According to HSE06, Ba₂ZrTiO₆ in P4mm (started as P4mm) has a computed band gap of 3.85 eV. In the lab, Ba2ZrTiO6 (alloy, Pm-3m) shows a band gap of 3.3 eV (diffuse reflectance).
According to PET-OMat-S (machine-learned potential), Sr2GaTaO6 in I4/m (-3% uniaxial strain along [001]) has an energy relative to the unstrained cell of 7.269 meV/atom and a uniaxial stress, positive in tension of -6.366 GPa.